Calculated properties

Mn11Si5 (manganese silicide) (space group Pm-3m) was studied in r²SCAN, where its atomic volume equals 11 Å³/atom.

CaLaAgTe3 (calcium lanthanum silver telluride) (space group P2_1/m) was studied in r²SCAN+rVV10, where its atomic volume equals 31 Å³/atom.

Ba2Ni2Au (space group Immm) was studied in r²SCAN, where its atomic volume equals 24 Å³/atom.

Within r²SCAN+rVV10, ordered Cs1.5Na0.5NpSe3 (space group C2/m) is found to have an atomic volume of 33 Å³/atom.

MnFe4 (space group Fmmm) was studied in r²SCAN, where its atomic volume equals 12 Å³/atom.

K3Ru2O6 (potassium ruthenium oxide) (space group R3) was studied in r²SCAN, where its atomic volume equals 16 Å³/atom.

Within r²SCAN, YNiGa3Ge (yttrium nickel gallium germanide) (space group I4mm) is found to have an atomic volume of 17 Å³/atom.

C6H4ClOTl (space group I-4) was studied in r²SCAN+rVV10, where its atomic volume equals 13 Å³/atom.

NaMnUSe4 (sodium manganese uranium selenide) (space group Imma) was studied in r²SCAN+rVV10, where its atomic volume equals 26 Å³/atom.

RhPt3In2 intermetallic (space group Pmc2_1) was studied in r²SCAN, where its atomic volume equals 16 Å³/atom.

WCrCoIr intermetallic (space group Pmmm) was studied in r²SCAN, where its atomic volume equals 13 Å³/atom.

Within r²SCAN, CaRuSi3 (calcium ruthenium silicide) (space group I4mm) is found to have an atomic volume of 17 Å³/atom.

Within r²SCAN, TiAgIn intermetallic (space group Cmcm) is found to have an atomic volume of 18 Å³/atom.

Within r²SCAN, HfTi2Ni intermetallic (space group P4/mmm) is found to have an atomic volume of 16 Å³/atom.

Within r²SCAN+rVV10, Cs2Hg2SnI4 (cesium mercury tin iodide) (space group I4/mmm) is found to have an atomic volume of 41 Å³/atom.

Within r²SCAN+rVV10, NH4CH2NS2 (ammonium carbamodithioate) (space group Pca2_1) is found to have an atomic volume of 11 Å³/atom.

Within r²SCAN, Sr2AlO3F (space group P4/nmm) is found to have an atomic volume of 13 Å³/atom.

Hf3Ir2CuAl3 (space group P-62m) was studied in r²SCAN, where its atomic volume equals 17 Å³/atom.

Within r²SCAN, BaAm(PO4)2 (space group C2/c) is found to have an atomic volume of 13 Å³/atom.

Within r²SCAN+rVV10, BaCaCdAs2 (space group Cmc21) is found to have an atomic volume of 28 Å³/atom.

In the lab, Cs2(UO2)2(SO4)3 (P-421m) shows a volume of 16.30 Å³/atom (150 K, diffraction). Within r²SCAN, Cs2(UO2)2(SO4)3 (space group P-42_1m) is found to have an atomic volume of 17 Å³/atom.

Ba4ScU3O12 (space group C2/m) was studied in r²SCAN+U, where its atomic volume equals 16 Å³/atom.

Within r²SCAN, Ba3Sc2NbO9 (barium scandium niobium oxide) (space group P-3m1) is found to have an atomic volume of 14 Å³/atom.

Within r²SCAN, Ti12CuZn3 intermetallic (space group P4/mmm) is found to have an atomic volume of 16 Å³/atom.

Li4VF7 (space group F-43m) was studied in r²SCAN+U, where its atomic volume equals 12 Å³/atom.

YMg2Pt2 (space group Cmc21) was studied in r²SCAN, where its atomic volume equals 20 Å³/atom.

La2Pd5Cu2 intermetallic (space group P4/mmm) was studied in r²SCAN, where its atomic volume equals 18 Å³/atom.

LaRh2As (lanthanum rhodium arsenide) (space group Cmcm) was studied in r²SCAN, where its atomic volume equals 19 Å³/atom.

La3Al2Ge3 (lanthanum aluminum germanide) (space group Cmcm) was studied in r²SCAN, where its atomic volume equals 24 Å³/atom.

MgRuCl6 (space group P-31m) was studied in r²SCAN+rVV10, where its atomic volume equals 24 Å³/atom.

Within r²SCAN, Pd4PtAg3 (space group C2/m) is found to have an atomic volume of 16 Å³/atom.

Within r²SCAN, Y6MnS8 (space group Fm-3m) is found to have an atomic volume of 22 Å³/atom.